IrPtSi₄ (space group R3̄m, rhombohedral), at 2 GPa by PET-OMAD-S (machine-learned potential) → volume 15.3 Å³/atom
SnO (space group Fm3̄m, cubic) by rVV10 → volume 17.0 Å³/atom; vs measured: SnO (P4/nmm): volume = 17.48 Å³/atom (diffraction)
HfGeSi₂O₈ (space group P2, monoclinic) by r²SCAN → mean electron mass 0.54 m_e
BiScAl₂O₆ (space group R3, rhombohedral) by PET-OMat-S (machine-learned potential) → elastic constant C44 80.15 GPa, Poisson's ratio (Hill average) 0.263, longitudinal speed of sound in a polycrystal 6.665 km/s, transverse speed of sound in a polycrystal 3.780 km/s, elastic Debye temperature 567.8 K
Ba₃SeTe₂ (space group P6̄m2, hexagonal) by GGA-PBE → mean electron mass 0.54 m_e
LaPt2GeSn (space group Pmm2), +1.5% uniaxial strain along [001] by GGA-PBEsol → density of states within about 0.2 eV of the Fermi level 0.591 states/eV per atom
TiNb2N3 (space group C2/m), +1.5% biaxial strain in the (001) plane, other dimensions held by GGA-PBEsol → density of states within about 0.4 eV of the Fermi level 0.458 states/eV per atom, energy relative to the unstrained cell 10.62 meV/atom, mean in-plane stress, positive in tension 10.69 GPa
GeSi₂O₆ (space group C222, orthorhombic), -0.8% biaxial strain in the (001) plane by r²SCAN → computed smallest direct gap 5.460 eV
GeOHCl (space group Pmm2, orthorhombic) by BLYP → volume 17.1 Å³/atom
W₄N₃ (space group I4/mmm, tetragonal), at 4 GPa by r²SCAN → density of states within about 0.2 eV of the Fermi level 0.688 states/eV per atom
ScAg (space group P4/nmm, tetragonal) by PET-OMAD-S (machine-learned potential) (remark: without LO-TO splitting) → top optical phonon 212 cm-1
Sn7Si5 (space group P3m1), -1.2% uniaxial strain along [11-20] by GGA-PBEsol → lattice constant a 4.254 Å, lattice constant c 21.50 Å, density 4.831 g/cm³, mean distance to the nearest neighbour 2.584 Å, shortest distance from Sn to its first shell of neighbours 2.593 Å, longest distance from Sn to its first shell of neighbours 2.785 Å
CuAl2-type Ta₂Ni by EAM (force field) → volume 15.4 Å³/atom; vs measured: volume = 15.55 Å³/atom (diffraction)
W₂SiGe₃ (space group Amm2, orthorhombic) by GGA-PBEsol → density of states within about 0.2 eV of the Fermi level 0.245 states/eV per atom
Cr₂SeTe (space group Pmn2₁, orthorhombic), +0.8% uniaxial strain along [100] by GGA-PBEsol → lattice constant a 3.874 Å, lattice constant b 6.097 Å, lattice constant c 6.548 Å, density 6.670 g/cm³, mean distance to the nearest neighbour 2.630 Å, shortest distance from Se to its first shell of neighbours 2.589 Å
SiGe (space group P6₃/mmc, hexagonal) by PBE+D2 (remark: doubtful: it includes the strain energy of another functional's geometry) → energy relative to the Pm structure 281.1 meV/atom
K₂BrI (space group P4/mmm, tetragonal) by GGA-PBE → lowest optical phonon at the zone centre (negative if imaginary) 26.58 cm⁻¹, mean electronic relative permittivity 3.026
cubic perovskite CaSnO₃ (space group Pm3̄m, cubic) by HSE → computed band gap 3.48 eV; vs measured: CaSnO3 (Pnma): optical gap = 4.44 eV (at an unstated temperature)
TiSiC2 (space group R3m), on the lattice of GeSiC2 by rVV10 → computed band gap 0.00 eV
Ti₄Pt₃NiGe₄ (space group R3m, rhombohedral) by GGA-PBEsol → energy of formation -0.84 eV/atom
Heusler YAu₂In by MACE-MPA-0 (machine-learned potential) (remark: without LO-TO splitting) → top optical phonon 129 cm-1
WMoSeTe3 (space group P3m1), at 2 GPa by DFT-LDA → volume 22.0 Å³/atom
Sb₃N₅ (space group Cmcm, orthorhombic), +2.4% uniaxial strain along [001] by GGA-PBEsol → energy relative to the unstrained cell 5.873 meV/atom, uniaxial stress, positive in tension 5.674 GPa
Sc₃GaAlN₅ (space group I4mm, tetragonal), +1.5% biaxial strain in the (001) plane by GGA-PBEsol → energy relative to the unstrained cell 5.536 meV/atom, mean in-plane stress, positive in tension 5.666 GPa